{"compound": "carbon bisulfide", "space_group": "Cmce", "method": "HSE06+D3", "V/N [Å³ per atom]": 29.5}
{"compound": "Zr6RuO", "space_group": "P-1", "method": "HSE06", "V/N [Å³ per atom]": 19.0}
{"compound": "ordered CaS0.5Se0.5", "space_group": "I-42d", "method": "AM05", "V/N [Å³ per atom]": 32.6}
{"compound": "ZnGa2S2TeSe", "space_group": "P1", "system": "uniaxial [001] strain of +1.6%", "method": "HSE06", "V/N [Å³ per atom]": 24.6}
{"compound": "C8H18N4O6", "space_group": "P2_1/c", "system": "under an applied pressure of 0.5 GPa", "method": "r2SCAN+rVV10", "V/N [Å³ per atom]": 7.7, "experimental value": "C8H18N4O6 (P21/c) at ambient pressure: volume 9.10 Å³/atom (300 K, diffraction)"}
{"compound": "Ta6W", "space_group": "C2/m", "method": "PBEsol", "V/N [Å³ per atom]": 17.4}
{"compound": "Ti4NiRh", "space_group": "P4/mmm", "method": "PET-OMAD-S (machine-learned potential)", "V/N [Å³ per atom]": 14.5}
{"compound": "Ga6N3As2Sb", "space_group": "Cm", "method": "PBEsol", "V/N [Å³ per atom]": 17.1}